Simulation summary

monoclinic TiAs<sub>2</sub>O<sub>7</sub> (C2/c) | r2SCAN shifted to the HSE06 gap | zero-frequency electronic refractive index: 1.92 | electronic part of the relative permittivity (ε<sub>el</sub>): 3.68 | refractive index at 589 nm: 1.96 | Δn(λ → ∞): 0.078 | birefringence Δn at 589 nm: 0.089 | V-number: 27
orthorhombic Fe<sub>2</sub>SiO<sub>4</sub> (Pnma) | r2SCAN+U shifted to the HSE06 gap | zero-frequency electronic refractive index: 1.83 | electronic part of the relative permittivity (ε<sub>el</sub>): 3.35 | refractive index at 589 nm: 1.86 | Δn(λ → ∞): 0.031 | birefringence Δn at 589 nm: 0.034 | V-number: 38 [observed: refractive index 1.86 (fayalite, at 589 nm, single listed value), electronic permittivity 3.35 (along a, 295 K, oscillator fit to polarized infrared reflectance), size of the birefringence 0.05 (fayalite, at 589 nm)]